DFT results

crystal & symmetry & system & measured & theory & remark & incompressibility [GPa] \\
\hline
Cd2SeTe & P-4m2 & - & - & Stillinger-Weber (force field) & - & 47 \\
Ga$_{3}$Se$_{2}$S & Cm & - & - & PET-OMAD-S+D3(BJ) (machine-learned potential) & - & 39 \\
Fe$_{5}$Co$_{4}$Pd & P4/mmm & - & - & SevenNet-0 (machine-learned potential) & doubtful: it relaxed to a cell whose proportions differ from the given one's by over 8% & 104 \\
cubic BaCl$_{2}$ & - & - & BaCl2 (Pnma): bulk modulus = 47.2 GPa & DFT-PBE & - & 29 \\
ZnAg$_{3}$ & Cmmm & - & - & DFT (LDA) & - & 134 \\
InGa$_{3}$Se$_{3}$S & P3m1 & - & - & PET-OMAD-S+D3(BJ) (machine-learned potential) & - & 39 \\
Zn4SeTe3 & P3m1 & - & - & DFT-PBEsol & - & 53 \\
Ti$_{4}$Ta$_{3}$VC$_{8}$ & C2/m & - & - & PET-OMAD-S (machine-learned potential) & - & 266 \\
wurtzite BeSe & P63mc & - & BeSe (F-43m): bulk modulus = 92.2 GPa & DFT-r2SCAN & - & 80 \\
fcc Hf & - & - & Hf (P63/mmc): bulk modulus = 108.9 GPa (298 K) & PET-OMAD-S (machine-learned potential) & - & 110 \\
ZrHfMo4N6 & P-3m1 & - & - & SevenNet-0 (machine-learned potential) & - & 367 \\
KSrBr$_{3}$ & P4/mbm & on the lattice of KSrCl3 & - & PET-OMAD-S (machine-learned potential) & - & 39 \\
HfZrSn$_{2}$O$_{8}$ & Pmmm & - & - & MACE-MPA-0 (machine-learned potential) & - & 192 \\
Al8Te3Se3S2 & Pm & - & - & PET-OMAD-S+D3(BJ) (machine-learned potential) & - & 33 \\
NaNbO$_{3}$ & R3c & - & NaNbO3 (Pbcm): bulk modulus = 157.5 GPa (298 K) & SevenNet-0+D3(BJ) (machine-learned potential) & - & 111 \\
Hg5S3Se2 & I-4m2 & on the lattice of Cd5S3Se2 & - & DFT-PBEsol & - & 64 \\
Zn$_{2}$Pb$_{2}$As$_{3}$P & R3m & - & - & PET-MAD-S 1.6 (machine-learned potential) & - & 54 \\
Cu$_{2}$GaAlO$_{4}$ & P2/m & - & - & SevenNet-l3i5+D3(BJ) (machine-learned potential) & - & 164 \\
V$_{2}$TaMoSi$_{4}$ & Pmm2 & - & - & SevenNet-l3i5 (machine-learned potential) & doubtful: it relaxed to a cell whose proportions differ from the given one's by over 8% & 183 \\
CuAu-I ordered InGaAs2 & P-4m2 & - & - & vdW-DF2 & - & 39 \\
In$_{3}$P$_{2}$As & P3m1 & - & - & DFT (LDA) & - & 66 \\
ordered Sn$_{0.2}$Ge$_{0.4}$Si$_{0.4}$ & R3m & - & - & PET-OMat-S (machine-learned potential) & - & 60 \\
ScGa2AlN4 & P-42m & - & - & DFT-PBEsol & - & 176 \\
Hf$_{3}$InN$_{4}$ & Pm$\bar{3}$m & - & - & DFT-PBE & - & 222 \\
Ti$_{3}$Nb$_{2}$WN$_{6}$ & Cmmm & - & - & PET-OMat-S (machine-learned potential) & - & 275 \\
Na$_{4}$AuBiS$_{4}$ & C2/m & - & - & PET-MAD-S 1.6 (machine-learned potential) & - & 32 \\
Ga6O & R-3m & - & - & MACE-MPA-0 (machine-learned potential) & - & 41 \\
Cs$_{2}$RbGaF$_{6}$ & Fm$\bar{3}$m & - & - & PET-OMAD-S (machine-learned potential) & - & 37 \\
ordered In$_{0.8}$Ga$_{0.2}$N & R$\bar{3}$m & - & - & PET-MAD-S 1.6 (machine-learned potential) & - & 196 \\
bct C & I4/mmm & - & C (diamond, Fd-3m): bulk modulus = 443 GPa & DFT-PBEsol & - & 417 \\
PdAuSn$_{8}$ & C222 & - & - & SevenNet-0 (machine-learned potential) & - & 49 \\
IrMoO$_{5}$ & Amm2 & - & - & SevenNet-0 (machine-learned potential) & - & 176 \\